[HSE] GeTeO5 (space group P21/c), carriers: electrons: least vertical distance from the electrons' band to the next, near its edge, in HSE06, up to 5 eV = 1.58 eV
[HSE] K2ZnS2 (space group Ibam): computed band gap = 3.73 eV [measured: optical gap 3.9 eV (powder, diffuse reflectance)]
[r²SCAN+rVV10] KTlCS3(010) surface (space group Cc): surface energy = 0.31 J/m2
[r²SCAN+U] CuReO4 (copper(I) perrhenate) (space group P2_1/c): density = 7.27 g/cm³, energy above competing phases = 35 meV/atom [measured: CuReO4 (phase not stated): density 5.7 g/cm³]